Calculated properties

| formula | space group | case | functional | result | lab value |
|---|---|---|---|---|---|
| monoclinic CCoO6W | Pc | - | r2SCAN+U | ΔHf -1.77 eV/atom | - |
| orthorhombic Bi2O7W | Pca21 | - | r2SCAN+rVV10 | average volume per atom 14.2 Å³ per atom | - |
| orthorhombic MnNiO2 | Pnnm | - | r2SCAN+U | shear modulus G 70 GPa; modulus of elasticity in tension 185 GPa | - |
| monoclinic CaFeO4V | P21/c | - | r2SCAN+U | D_calc 4.70 g/cc | - |
| Fe2O2(OH)2·H2O | P21 | - | r2SCAN+U+rVV10 | ΔHf -1.35 eV/atom | - |
| orthorhombic MgO4Y2 | Pnma | - | r²SCAN | D_calc 4.47 g/cc; cohesive energy 6.57 eV/atom | - |
| tetragonal Sn5SrZn | I4/mmm | - | r²SCAN | average volume per atom 28.8 Å³ per atom | - |
| hexagonal Cl2GdLi | P63/mmc | - | r²SCAN | magnetization M 0.00 μB/atom | - |
| monoclinic GaO4Sc3 | P21/m | - | r²SCAN | average volume per atom 14.3 Å³ per atom | - |
| tetragonal AlFeGa4 | I4/mcm | - | r²SCAN | shear modulus G 51 GPa; modulus of elasticity in tension 129 GPa | - |
| monoclinic C5Mn2V4 | C2/m | double counting: fixed, bands: pbesol, kelvin: 600 | PBEsol+DMFT at 600 K with a fixed double counting | smaller of the magnetic-ion shares of the valence and conduction band edge states in DMFT, taken as 0 when no gap exists or a wide band sets it 0.00 % | - |
| orthorhombic MoPt2Ti | Cmcm | - | PBEsol | magnetization M 0.00 μB/atom | - |
| rhombohedral Mo3O7Zn | R3 | - | r²SCAN | bulk modulus K 147 GPa | - |
| monoclinic CuO6Sc2Te | Pc | - | r2SCAN+rVV10 | ΔHf -2.40 eV/atom | - |
| hexagonal Li2Mo3N6V | P63/mcm | double counting: following, bands: r2scan, kelvin: 600 | r2SCAN+DMFT at 600 K, paramagnetic | paramagnetic DMFT band gap 0.0 eV; max. long-lived local moment mz (DMFT, PM phase) 0.90 μ_B; largest unscreened (instantaneous) local moment along one axis within DMFT 1.72 μ_B | - |
| triclinic N4NaTaW | P-1 | - | r²SCAN | magnetization M 0.00 μB/atom | - |
| tetragonal O4PtTc | I41md | - | HSE06 | theoretical minimum direct band gap 1.37 eV | - |
| monoclinic Lu2O3 | C2/m | - | r²SCAN | ΔHf -3.62 eV/atom | Lu2O3 (Ia-3): formation enthalpy -1878.2 kJ/mol (298.15 K) |
| TiMo6S8 | R-3 | - | r²SCAN | D_calc 5.53 g/cc; formation energy with respect to competing phases 56 meV/atom; cohesive energy 4.99 eV/atom; DOS at the Fermi level 0.27 per eV per atom | - |
| rhombohedral B4Be8Si | R3m | - | r²SCAN | ΔHf 0.04 eV/atom | - |
| rhombohedral Ce5Ni3Sr | R-3m | - | r²SCAN | average volume per atom 24.4 Å³ per atom | - |
| tetragonal BLiO8Se2 | P-4 | - | r²SCAN | average volume per atom 13.0 Å³ per atom | - |
| Ag4MnO3S | P1 | - | r2SCAN+rVV10 | D_calc 7.11 g/cc; formation energy with respect to competing phases 55 meV/atom; cohesive energy 3.99 eV/atom; DOS at the Fermi level 0.13 per eV per atom | - |
| tetragonal AlO4P | I-4 | - | r²SCAN | average volume per atom 15.4 Å³ per atom | volume 12.94 Å³/atom (diffraction) |
| monoclinic OsSb4Tc | P2/m | - | r²SCAN | highest magnetic moment on any atom 0.77 μ_B; magnetization 0.09 T; absolute value of the spin polarization at EF 96 %; energy gain of the FM state over the most stable alternative spin configuration 17 meV per magnetic atom | - |
| CaZn3Fe8O16 | C2 | (010) surface | r2SCAN+U | surface energy γ 1.10 J/m² | - |
| orthorhombic Na2O7Se2 | Pnma | (0 0 1) slab | r²SCAN | surface energy γ 0.21 J/m² | - |
| trigonal F6HfNa2 | P-31m | - | HSE06 | theoretical electronic band gap 9.74 eV | - |
| tetragonal In5NiV2 | P4/mbm | - | r²SCAN | ΔHf -0.09 eV/atom | - |
| triclinic CCl6Ho | P-1 | - | r2SCAN+rVV10 | ΔHf -1.48 eV/atom | - |
| BiMnSiO5 | C2/c | - | HSE06 | theoretical minimum direct band gap 3.73 eV; theoretical Eg^SOC 3.71 eV; D_calc 6.45 g/cc; formation energy with respect to competing phases 31 meV/atom | - |
| orthorhombic CrFO | Pmn21 | - | r2SCAN+U | highest magnetic moment on any atom 2.32 μ_B; magnetization 0.00 T; energy gain of the FM state over the most stable alternative spin configuration -9 meV per magnetic atom | - |